Simulation summary

In the lab, NaPb (I41/acd) shows a volume of 31.04 Å³/atom (diffraction). When NaPb (space group Pm-3m) is calculated with DFT (PBEsol), the mean atomic volume is 27.1 Å³ per atom. As measured, unstrained TaN (hexagonal, P-62m) has a density of 14.36 g/cm³ (theoretical (X-ray) density). We ran DFT (r2SCAN) on tantalum(III) nitride (TaN) (space group I41md) (-1% biaxial strain in the (110) plane) and found that its unit cell dimension a is 2.894 Å, its lattice constant c is 10.14 Å, its ρ is 15.25 g cm⁻³, its ⟨dNN⟩ is 2.193 Å, its shortest bond length from Ta to its first coordination sphere is 2.193 Å and its longest Ta bond length in the first coordination shell is 2.238 Å. We ran GFN1-xTB (tight binding) on SiGe3 (space group P-4m2) (+3.6% biaxial strain in the (001) plane) and found that its strain-induced change in total energy is 19.50 meV per atom and its average in-plane stress (σxx + σyy)/2 (tensile > 0) is 3.486 GPa. We ran PET-OMat-S (machine-learned potential) on YSc2AlN4 (space group I4/mmm) (remark: without LO-TO splitting) and found that its top zone-centre optical mode is 538 cm⁻¹. When TaMo3S6Se2 (space group Pm) (-2% biaxial strain in the (001) plane) is calculated with PBE+D3(BJ), the unit cell dimension a is 5.463 Å, the b is 3.155 Å, the lattice constant c is 12.30 Å, the ρ is 6.417 g cm⁻³, the ⟨dNN⟩ is 2.420 Å and the shortest bond length from S to its first coordination sphere is 2.390 Å. When GaAlN2 (space group P3m1) is calculated with WC, the calculated direct band gap is 2.629 eV. We ran HSE06+D3(BJ) on GaAl2As2Bi (space group P3m1) and found that its calculated Eg is 0.00 eV. We ran SevenNet-l3i5 (machine-learned potential) on In3AsSb2 (space group Cm) (Cm order) and found that its total energy with respect to the Imm2-ordered phase is 0.000 meV per atom. In experiments on Ga2Se3 (α, sphalerite, F-43m), the smallest direct gap is 2.1 eV. We ran DFT (PBEsol) on Ga2Se3 (space group P6122) and found that its calculated direct band gap is 1.092 eV. When a 2D sheet of WMoSe4 (-0.75% uniaxial strain in its plane, at right angles to a shortest lattice vector) is calculated with PET-MAD-S 1.6 (machine-learned potential), the lowest optical phonon frequency at Γ (imaginary shown as negative) is 102.2 cm⁻¹. When Ni2Ge (space group P63/mmc) is calculated with WC, the mean atomic volume is 11.6 Å³ per atom. We ran DFT (PBEsol) on TaNbN2 (space group Fdd2) and found that its calculated Eg is 0.00 eV.